First-principles data

Ge<sub>5</sub>Si (space group Imm2) by MACE-MPA-0 (machine-learned potential) → enthalpy of formation 0.01 eV atom⁻¹
lutetium niobate (LuNbO<sub>4</sub>) (space group P2/c), point defect V<sub>O</sub>[0] (4-fold site), supercell size: 24 atoms by r²SCAN (remark: doubtful: the result may have an error that comes from the set-up or the analysis) → mean outward displacement of first-shell atoms from the defect site -0.036 Å
FeCoNi (space group Imm2) by GGA-PBEsol → enthalpy of formation 0.01 eV atom⁻¹
Ta<sub>3</sub>Nb<sub>2</sub>VN<sub>6</sub> (space group P3), point defect Vac<sub>N</sub>[0] (next to 1 Nb, 3 Ta and 1 V), supercell size: 36 atoms by GGA-PBE → density of electronic states g(E) within roughly 0.4 eV on either side of the Fermi level 0.230 states/eV per atom, electron spin polarization in an energy window around E<sub>F</sub> 7.00 %, net spin magnetic moment per cell 0.899 Bohr magnetons, largest on-site spin moment 0.509 Bohr magnetons
CaBeTiPb2 (space group #129), (100) facet, 6.7-Å-thick slab by r²SCAN → work function 3.81 eV
Si<sub>3</sub>C (space group R3m), point defect As<sub>Si</sub> (next to 3 C), 1-in-21 replacement by GFN1-xTB (tight binding) → density of electronic states g(E) within roughly 0.4 eV on either side of the Fermi level 0.201 states/eV per atom
Zn<sub>4</sub>Te<sub>2</sub>SeS (space group P-42m) by PBE+D3 → hole eff. mass (directional harmonic avg.) 0.220 m_0
CdInAlO<sub>4</sub> (space group Imma), point defect Sb<sub>Cd</sub>, 1-in-4 replacement by GGA-PBEsol → a-axis lattice constant 5.941 Å, b lattice parameter 6.564 Å, c-axis lattice parameter 8.813 Å, mean distance between the dopant and its 4 nearest neighbours 2.165 Å, change in cell volume per atom 1.174 %
TiSe, (001) film, about 9 Å thick by r²SCAN → work function 3.95 eV
InAl<sub>2</sub>PAs<sub>2</sub>(100) surface (space group Imm2), 8.2-Å-thick slab by GGA-PBE → avg. NN distance r<sub>NN</sub> 2.447 Å, height difference between the highest and lowest nuclei in the film 6.724 Å, minimum nearest-neighbour distance 2.347 Å
ZnAl3C3 (space group R3m), (11-20) surface, 5.1 Å film by GGA-PBEsol → γ<sub>surf</sub> 1.84 J m⁻²
magnesium oxide (MgO) (space group P4<sub>2</sub>/mnm), (100)-oriented surface, 8.3-Å-thick slab by GGA-PBE → electron affinity (EA) 2.39 eV [measured: MgO (Fm-3m): electron affinity = 1 eV]
MgZn<sub>2</sub>O<sub>3</sub>(001) surface (space group Immm), 18.0-Å-thick slab by GGA-PBE → ionization potential (IP) 5.37 eV
Fe5Ni2 (space group C2/m), (100) surface, 4.1 Å film by GGA-PBEsol → magnetic moment per atom 2.12 μ_B/atom
ordered Cd<sub>0.5</sub>Zn<sub>0.5</sub>Se(11-20) surface (space group R3m), 4.2-Å-thick slab by GGA-PBE → electron affinity (EA) 3.73 eV
YAl<sub>2</sub>Ge<sub>2</sub>(11-20) surface (space group P-3m1), 6.4-Å-thick slab by GGA-PBEsol → γ<sub>surf</sub> 1.05 J m⁻²
β-copper(I) chloride by HSE → calculated direct band gap 2.382 eV [measured: CuCl (F-43m): band gap = 3.4 eV (direct)]
Cd<sub>5</sub>HgS<sub>3</sub>Te<sub>3</sub> (space group Pm), point defect V<sub>Cd</sub>[0] (site 2 of 5), vs. pure elements, 24 atoms/cell by rSCAN (remark: doubtful: it includes the strain energy of another functional's geometry) → formation energy E<sub>f</sub> 2.64 eV
ordered Cd<sub>0.4</sub>Zn<sub>0.6</sub>S(11-20) surface (space group R3m), 6.0-Å-thick slab by GGA-PBE → ionization potential (IP) 6.09 eV
ZrNbCN (space group R3m) by GGA-PBE → density of electronic states g(E) within roughly 0.4 eV on either side of the Fermi level 0.330 states/eV per atom
TaWS<sub>4</sub> (space group P-6m2), point defect V<sub>S</sub>[0] (next to 3 Ta), vs. pure elements, 24 atoms/cell by PBE+D3(BJ) → formation energy E<sub>f</sub> 3.15 eV
TaWSi4 (space group Cmmm), (100) surface, 4.6 Å film by vdW-DF-C09 (remark: doubtful: it includes the strain energy of another functional's geometry) → γ<sub>surf</sub> 2.62 J m⁻²
titanium disulfide (TiS<sub>2</sub>) (space group P-3m1), sheet, 2-layer slab by PBE+D3(BJ) → cleaving energy 0.55 J m⁻²
HfSn2S5Se (space group Cm), sheet, 1 layer by PBE+D3(BJ) → ionization potential (IP) 6.11 eV
HfSnO<sub>4</sub>(100) surface (space group Cmmm), 13.7-Å-thick slab by GGA-PBE → electron affinity (EA) 6.08 eV
ordered GaP<sub>0.5</sub>As<sub>0.5</sub>(100) surface (space group Pmn2<sub>1</sub>), 4.0-Å-thick slab by GGA-PBE → γ<sub>surf</sub> 0.45 J m⁻²
lanthanum oxyiodide (LaOI) (space group P4/nmm), sheet, 1 monolayer by HSE06@PBE → calculated direct band gap 5.406 eV [measured: bulk LaOI (P4/nmm): band gap = 4.82 eV (powder, diffuse reflectance)]
Zn<sub>18</sub>Te<sub>17</sub>Cl (space group R3m) by r²SCAN (remark: doubtful) → largest on-site spin moment 0.013 Bohr magnetons
LiNi2Sn (space group Fm-3m), (110) surface, 8.5 Å film by GGA-PBE → γ<sub>surf</sub> 0.97 J m⁻²
NbSSe (space group P6<sub>3</sub>mc), sheet, 4-layer slab by PBE+D3(BJ) (remark: doubtful) → work function 5.86 eV
HfNbW2C3 (space group R3m) by GGA-PBE → density of electronic states g(E) within roughly 0.4 eV on either side of the Fermi level 0.287 states/eV per atom
InGaPAs(010) surface (space group Cm), 10.3-Å-thick slab by PBE+D3 → electron affinity (EA) 4.09 eV